Computed values

Crystal & Symmetry & Case & experimental value & Theory & Result \\
\hline
tetragonal LiV4O5 & No. 87 & - & - & r2SCAN meta-GGA & net magnetic moment μ 0.00 μ_B/atom \\
monoclinic Sr2NiTaO6 & No. 12 & - & - & r2SCAN meta-GGA & density 6.59 g cm⁻³; energy relative to the most stable decomposition products 44 meV atom⁻¹; E_coh 6.05 eV per atom \\
triclinic Fe2OCl4 & No. 2 & - & - & r2SCANh & maximum local moment m_max 3.55 μB; magnetic polarization J 0.00 T; energy advantage of parallel spin alignment over the best alternative arrangement -202 meV per magnetic atom \\
Y2SiS & R-3m & - & - & r2SCAN+rVV10 & net magnetic moment μ 0.00 μ_B/atom \\
orthorhombic Li2SiO3 & No. 36 & - & - & AFQMC on cohesion (with the RPA's size correction) & atomisation energy per atom calculated with AFQMC 5.50 eV per atom; ratio of the correlation contribution to the total cohesive energy 30 % \\
ZrOsP & P-62m & compare: mixture & band gap = 0 eV (C22 (Fe2P type), a metal, no gap) & DFT-LDA & calculated LDA band gap 0.00 eV \\
monoclinic LuSe2 & No. 14 & - & - & r2SCAN+rVV10 & V/N 21.9 Å3/atom \\
trigonal CsNiWCl6 & No. 149 & - & - & r2SCAN+U+rVV10 & enthalpy of formation -1.34 eV per atom \\
monoclinic MoTcCl7 & No. 12 & - & - & r2SCAN+U & V/N 26.3 Å3/atom \\
orthorhombic Li5CuSe3 & No. 44 & - & - & r2SCANh & net magnetic moment μ 0.00 μ_B/atom \\
rhombohedral FeZr(BO3)2 & No. 148 & - & - & DFT (PBE) & V/N 10.3 Å3/atom \\
β-cristobalite-type GeO2 & No. 122 & - & GeO2 (amorphous, vitreous): density = 3.637 g/cm³ (298 K); GeO2 (rutile, P42/mnm): cohesive energy = 340.9 kcal/mol & DFT (PBE) & density 3.46 g cm⁻³; E_coh 4.92 eV per atom \\
pašavaite (Pd3Pb2Te2) & - & - & volume = 23.04 Å³/atom (diffraction) & r2SCAN+rVV10 & V/N 23.6 Å3/atom \\
tetragonal LiCrSe2 & No. 141 & - & - & DFT (PBE) & enthalpy of formation -0.72 eV per atom \\
monoclinic Sn3S13 & No. 11 & - & - & r2SCAN+rVV10 & net magnetic moment μ 0.00 μ_B/atom \\
FeCoP & P4/nmm & - & - & DFT (PBE) & density 7.25 g cm⁻³; energy relative to the most stable decomposition products 59 meV atom⁻¹; E_coh 4.97 eV per atom; electronic DOS g(E_F) 0.24 per eV per atom \\
cubic Ba2CaOsO6 & No. 225 & - & - & r2SCAN meta-GGA & maximum local moment m_max 0.89 μB; magnetic polarization J 0.16 T; modulus of the electron spin polarization P(E_F) 100 %; energy advantage of parallel spin alignment over the best alternative arrangement 4 meV per magnetic atom \\
orthorhombic Ba(OH)F·H2O & No. 25 & - & - & r2SCAN+rVV10 & density 4.59 g cm⁻³; energy relative to the most stable decomposition products 50 meV atom⁻¹; E_coh 4.30 eV per atom \\
cubic Li2TlBi & No. 225 & - & - & r2SCAN meta-GGA & enthalpy of formation -0.42 eV per atom \\
tetragonal Sr2Cu2PdO4Cl2 & No. 139 & - & - & r2SCAN+rVV10 & V/N 16.6 Å3/atom \\
orthorhombic ordered Zr0.5Ti2.5BeN & No. 38 & - & - & r2SCAN meta-GGA & rigidity modulus 108 GPa; E 263 GPa \\
Ba7O4I6 & P-1 & - & - & r2SCAN+rVV10 & density 4.79 g cm⁻³; E_coh 4.56 eV per atom \\
orthorhombic YHfF7 & No. 63 & - & - & TASK & calculated band-gap energy 8.41 eV \\
monoclinic RbMnF4 & No. 14 & - & - & r2SCAN meta-GGA & density 3.90 g cm⁻³; energy relative to the most stable decomposition products -16 meV atom⁻¹; E_coh 4.25 eV per atom \\